First-principles data

Formula; Symmetry; Method; Volume [Å³/atom]; experimental value
orthorhombic CuMoS3; Pmc21; DFT (r2SCAN); 21.7; -
monoclinic La2CdPdO6; P21/c; DFT (r2SCAN); 13.6; -
perovskite-type CdVO3; -; DFT (r2SCAN); 10.6; -
hexagonal TiAs; P63/mmc; DFT (r2SCAN); 17.3; -
triclinic Na8Au2Te5Br2Cl28; P-1; r²SCAN+rVV10; 26.8; -
tetragonal Ta7Nb2InS2; P4/mmm; DFT (r2SCAN); 19.4; -
In6As2Se5S; P1; r²SCAN+rVV10; 29.0; -
trigonal Li2Mo3F20; P-3; r²SCAN+U+rVV10; 13.1; -
monoclinic Pd3AuNb2Te12; C2/m; r²SCAN+rVV10; 27.1; -
monoclinic Zn3TeO4F4; P2/m; r²SCAN+rVV10; 11.3; -
Ba2ZnSe3; Pnma; r²SCAN+rVV10; 29.5; -
orthorhombic LaRu; Cmcm; DFT (r2SCAN); 26.0; -
MgHfB4; P6/mmm; DFT (r2SCAN); 9.8; -
orthorhombic GaCl2; Pnna; r²SCAN+rVV10; 26.3; volume = 27.92 Å³/atom (diffraction)
Zr3TiC4; Pm-3m; DFT (r2SCAN); 12.4; -
perovskite BaZrS3; Pnma; r²SCAN+rVV10; 24.9; -
hexagonal Hf6Ta3Sn4C6; P63/mmc; DFT (r2SCAN); 15.7; -
hexagonal RbTaW6S14; P-6; r²SCAN+rVV10; 24.0; -
tetragonal Nd2PdO4; I4/mmm; DFT (r2SCAN); 14.2; -
orthorhombic KBaCuTeO6; Imm2; r²SCAN+rVV10; 15.8; -
monoclinic KMn15S15Cl; Cm; DFT (r2SCAN); 22.2; -
cubic Dy3Sc2Ga3O12; Ia-3d; DFT (r2SCAN); 12.1; -
tetragonal Sr15AcBiCr15O64; P-4; DFT (r2SCAN); 14.0; -
orthorhombic HgCd2TeSe2; Cmc21; r²SCAN+rVV10; 30.5; -